At the GGA-PBE level, orthorhombic hafnium titanium nitride HfTiN (Pmn21, orthorhombic) (biaxially strained by +2.4% in the (010) plane) shows a near-Fermi-level density of states (DOS, window half-width ≈ 0.2 eV) of 0.477 states/eV per atom.

At the GW (G0W0 from PBEsol) level, tetragonal ordered Zr0.25Ti0.75O2 (P-4m2, tetragonal) shows a theoretical minimum direct band gap of 3.824 eV.

According to SevenNet-0 (machine-learned potential), monoclinic Ge2MgN4Sn (Cm, monoclinic) has a min. optical phonon freq. at Γ (imag. as negative) of -95.49 cm-1.

According to GGA-PBEsol, monoclinic ordered Hf0.5Zr0.5SnS4 (C2/m, monoclinic) (-0.5% strain applied along the [010] axis) has a theoretical band gap of 0.2 eV.

At the r²SCAN level, β-AlNi (-1% strain applied along the [111] axis) shows a near-Fermi-level density of states (DOS, window half-width ≈ 0.2 eV) of 0.390 states/eV per atom and a mean carrier speed at the Fermi energy of 7.521 10⁵ m/s.

At the r2SCAN+rVV10 level, cubic intermetallic ThPt2 (Fd-3m, cubic) (same cell size and shape as ThIr2) shows a theoretical band gap of 0.0 eV. Experimentally, unstrained ThPt2 (I4/mmm) has a band gap of 0 eV (metallic, no gap).

At the GGA-PBEsol level, Rh5Ga2As (Pbam) (+1.5% biaxial strain in the (100) plane, other dimensions held) shows a mean nearest-neighbour distance of 2.477 angstrom, a shortest bond length from Ga to its first coordination sphere of 2.483 angstrom and a distance from gallium to the furthest atom in its first coordination sphere of 2.978 angstrom.

At the GGA-PBE level, tetragonal ordered RbCl0.8I0.2 (P4/mmm, tetragonal) shows a theoretical minimum direct band gap of 3.851 eV.

According to GGA-PBEsol, monoclinic hafnium tantalum niobium carbide HfTaNb2C4 (C2/m, monoclinic) has a near-Fermi-level density of states (DOS, window half-width ≈ 0.2 eV) of 0.313 states/eV per atom.

According to revPBE, a sheet of TiSnS4 has a VBM depth below vacuum of 6.4 eV.

According to GGA-PBE, cubic barium fluoride BaF2 (Fm-3m, cubic) (same cell size and shape as SrF2) has a theoretical band gap of 7.5 eV. Experiment gives unstrained BaF2 (fluorite, Fm-3m) a band gap of 10.59 eV (low temperature).

At the GGA-PBEsol level, hexagonal potassium mercury antimonide KHgSb (P63/mmc, hexagonal) shows a formation energy per atom of -0.4 eV/atom.

At the r²SCAN level, trigonal AuPdSbSn (P3m1, trigonal) shows a near-Fermi-level density of states (DOS, window half-width ≈ 0.2 eV) of 0.381 states/eV per atom and a mean carrier speed at the Fermi energy of 8.940 10⁵ m/s.

At the GGA-PBE level, FeCuIr4Se8 (F-43m) (remark: not the ground state) shows a net magnetic moment μ of 0.3 μB per atom.

At the GGA-PBEsol level, hexagonal nickel antimonide Ni3Sb (P63/mmc, hexagonal) (biaxially strained by +1% in the (0001) plane) shows a strain perpendicular to the (0001) plane of -0.959 %.

At the LDA (VWN) level, paraelectric LiNbO3 (R-3c, rhombohedral) shows a theoretical minimum direct band gap of 2.564 eV. In experiments on LiNbO3 (R3c), the smallest direct gap is 3.9 eV (single crystal, 298 K, direct transition).

According to PBE+SOC, ZrCo6Ge6 (P6/mmm) (-0.8% biaxial strain in the (11-20) plane) has a near-Fermi-level density of states (DOS, window half-width ≈ 0.4 eV) of 0.666 states/eV per atom.

At the r2SCAN+D3(BJ) level, rhombohedral gallium aluminum nitride Ga2AlN3 (R3, rhombohedral) (remark: doubtful: it includes the strain energy of another functional's geometry) shows a formation energy per atom of -1.0 eV/atom.

At the GGA-PBE level, TaNbO5 (Pm) (+1.5% uniaxial strain along [001]) shows a volume per atom of 14 A^3/atom.

According to rSCAN, TiP-type PZr has a near-Fermi-level density of states (DOS, window half-width ≈ 0.2 eV) of 0.276 states/eV per atom.

According to PBE+D3, tetragonal ordered Mg0.5Zn0.25Cd0.25O (P-4m2, tetragonal) (-2% strain applied along the [110] axis) has a CBM effective mass of 0.25 m0.

At the GGA-PBE level, half-Heusler TiPtGe (F-43m) shows a static εr of 25.

According to GGA-PBE, monoclinic C2Hf3N2Nb (Cm, monoclinic) (-1.5% strain applied along the [001] axis) has a distance from niobium to the furthest atom in its first coordination sphere of 2.331 angstrom and an average strain perpendicular to the loading direction of 0.371 %.

At the GGA-PBEsol level, tetragonal ordered Sr0.5Ba0.5F2 (P4/mmm, tetragonal) (remark: without LO-TO splitting) shows a highest phonon wavenumber at q = 0 (without LO–TO splitting) of 337 cm-1.

According to rVV10, orthorhombic intermetallic Ni5FeSn2 (Amm2, orthorhombic) (pressure: 15 GPa) has a net magnetic moment μ of 0.3 μB per atom.

According to GGA-PBEsol, orthorhombic intermetallic MnCoNi2 (Pmmm, orthorhombic) (-2% strain applied along the [100] axis) has a net magnetic moment μ of 0.0 μB per atom.

According to PBE+D3(BJ), monoclinic ordered Mg0.25Cd0.25Zn0.5Te (Cm, monoclinic) (biaxially strained by +2.25% in the (001) plane) has a CBM effective mass of 0.10 m0.

At the LDA level, orthorhombic ordered SnS0.8Se0.2 (Immm, orthorhombic) (biaxially strained by +1% in the (001) plane) shows a volume per atom of 24 A^3/atom.

At the r²SCAN level, silver subfluoride (Ag2F) (P-3m1, trigonal) shows a density of states at the Fermi level of 0.111 states/eV per atom.

At the GGA-PBEsol level, valentinite (O3Sb2) (biaxially strained by +3% in the (001) plane) shows a theoretical band gap of 2.2 eV. In experiments on O3Sb2 (Pccn), the optical gap is 3.32 eV (taking the transition as direct, at an unstated temperature, by diffuse reflectance, on a powder).

At the GGA-PBE level, a 2D sheet of Ga3SeTe2 (under an in-plane biaxial strain of +4.5%) (remark: doubtful) shows a VBM depth below vacuum of 5.3 eV.

At the LDA level, cubic intermetallic NbRu2Ir (Fm-3m, cubic) (same cell size and shape as NbRu2Al) shows a near-Fermi-level density of states (DOS, window half-width ≈ 0.2 eV) of 1.942 states/eV per atom and a mean carrier speed at the Fermi energy of 2.444 10⁵ m/s.